SbScSeTe$_{2}$, isolated sheet; DFT-HSE06; calculated minimum direct band gap 1.651 eV
cubic lead titanate, Pmmm prior to relaxation; DFT-PBE; calculated minimum direct band gap 1.649 eV
S$_{3}$Se$_{3}$Sn$_{2}$Ti (No. 156), -0.8% isotropic strain within the (0001) plane; r2SCAN+D3(BJ) (remark: doubtful: the gap is so narrow that the bands may be crossed or inverted); calculated minimum direct band gap 0.360 eV
rutile zinc fluoride; revPBE; calculated minimum direct band gap 3.603 eV; vs expt.: band gap 7.0 eV
PbBrI (P3m1), +1.6% biaxial strain in the (0001) plane; r2SCANh; calculated minimum direct band gap 3.267 eV
B$_{2}$O$_{7}$PbSc$_{2}$ (No. 155), under uniaxial strain of +1% in the [0001] direction; DFT-r2SCAN; calculated minimum direct band gap 4.698 eV
Se (P3121); DFT-HSE06; calculated minimum direct band gap 1.122 eV; vs expt.: smallest direct gap 1.95 eV (at an unstated temperature)
rock-salt indium nitride; rSCAN; calculated minimum direct band gap 1.234 eV; vs expt.: InN (P63mc): band gap 0.7 eV (approximate)
Sb$_{2}$Se$_{2}$Te (No. 166), -1% isotropic strain within the (0001) plane; DFT-HSE06; calculated minimum direct band gap 0.416 eV
ordered Sc$_{0.75}$Al$_{0.25}$N (No. 166); PBE0; calculated minimum direct band gap 3.391 eV
HfO$_{6}$Pb$_{2}$Zr (No. 99), +0.5% isotropic strain within the (001) plane; DFT-PBEsol; calculated minimum direct band gap 2.516 eV
Ga3PAsSb (Imm2); PBE+D3(BJ) (remark: doubtful: the gap is so narrow that the bands may be crossed or inverted); calculated minimum direct band gap 0.097 eV
ordered Sc$_{0.8}$In$_{0.2}$N (No. 166), -0.75% isotropic strain within the (0001) plane; DFT-PBEsol; calculated minimum direct band gap 1.266 eV
cubic perovskite rubidium lead iodide; revPBE; calculated minimum direct band gap 1.597 eV
cubic boron arsenide, -2.4% isotropic strain within the (001) plane; LAK; calculated minimum direct band gap 3.440 eV; vs expt.: unstrained BAs (zinc blende, F-43m): smallest direct gap 4.12 eV (300 K, spectroscopic ellipsometry)
lanthanum lutetium oxide (No. 167); MS2; calculated minimum direct band gap 4.177 eV; vs expt.: LaLuO3 (perovskite, Pnma): optical gap 5.6 eV